DFT results

Compound  Symmetry  Method  Result  expt.
Ba2Ru3O10  C2/m  r²SCAN  hole mass (along c) 1.1 m_e; hole mass (along b) 4.4 m_e  -
I4NaV  P-1  r²SCAN+U+rVV10  hole mass (along a) 0.45 m_e; hole mass (normal to the ac plane) 3.0 m_e; hole mass (along c) 31 m_e  -
GeHF5  Cc  r²SCAN+rVV10  hole mass (at 5° from c) 5.8 m_e  -
Al5P3Se3  Pmm2  r²SCAN  hole mass (along a) 0.36 m_e; hole mass (along c) 3.1 m_e  -
InIr2SbTa2  I-42d  r²SCAN  hole mass (in the ab plane) 0.39 m_e; hole mass (along c) 1.3 m_e  -
C26H20N6  P-1  r²SCAN+rVV10  hole mass (at 8° from c) 2.2 m_e; hole mass (at 28° from the normal to the bc plane) 6.0 m_e; hole mass (at 13° from [1−10]) 10 m_e  -
Pb2(BO3)F  P63/m  r²SCAN  hole mass (in the ab plane) 22 m_e; hole mass (along c) 1.1 m_e  -
Na2Cr3NbSe8  P2/m  r²SCAN  hole mass (along a) 0.28 m_e; hole mass (along b) 0.38 m_e; hole mass (along c) 29 m_e  -
molybdenum(IV) sulfide  P-6m2  r²SCAN+rVV10  hole mass (in the ab plane) 0.79 m_e; hole mass (along c) 1.4 m_e  MoS2 (2H, P63/mmc): hole mass = 0.8 m_e (in the basal plane, 20 K, ARPES)
BrCa5O12P3  P63/m  r²SCAN  hole mass (along c) 0.27 m_e  -
Cl6I2Mn3Na2  R-3m  r²SCAN+U+rVV10  hole mass (in the ab plane) 1.4 m_e  -
GaOPSe3  P1  r²SCAN  hole mass (at 18° from b) 1.0 m_e; hole mass (at 5° from the normal to the ab plane) 1.3 m_e; hole mass (at 17° from a) 3.1 m_e  -
K4Nd3Se8Tb  R-3m  r²SCAN+rVV10  hole mass (in the ab plane) 0.53 m_e; hole mass (along c) 2.7 m_e  -
Bi3O14Ta3Zn2  R-3m  r²SCAN  hole mass (in the ab plane) 4.0 m_e; hole mass (along c) 1.7 m_e  -
Tl3Mg2SnCl9  P-3m1  r²SCAN+rVV10  hole mass (in the ab plane) 2.1 m_e; hole mass (along c) 33 m_e  -
LuMnSe3Tl  Cmcm  r²SCAN+rVV10  hole mass (along b) 0.75 m_e; hole mass (along a) 0.94 m_e; hole mass (along c) 1.9 m_e  -
I3RhTe6  R-3c  r²SCAN+rVV10  hole mass (in the ab plane) 0.94 m_e; hole mass (along c) 0.27 m_e  -
MnTe2Tl2  Ibam  r²SCAN+rVV10  hole mass (along c) 0.59 m_e; hole mass (along a) 0.74 m_e; hole mass (along b) 2.1 m_e  -
YFe2CmO6  Pmc21  r²SCAN+U  hole mass (along a) 3.1 m_e; hole mass (along b) 6.1 m_e; hole mass (along c) 13 m_e  -
BaMnAsF  P4/nmm  r²SCAN  hole mass (in the ab plane) 0.48 m_e  -
Cu2Mg2(PO4)2(OH)2·5H2O  C2/c  r²SCAN+rVV10  hole mass (along b) 9.2 m_e  -
Li2MnO8P2V  P21/m  r²SCAN+U  hole mass (along b) 4.5 m_e  -
delafossite CuO2Sm  -  r²SCAN  hole mass (in the ab plane) 3.7 m_e; hole mass (along c) 1.7 m_e  -
CaMg5S6  C2/m  r²SCAN  hole mass (at 15° from [101]) 0.93 m_e; hole mass (at 15° from [10−1]) 1.2 m_e; hole mass (along b) 1.3 m_e  -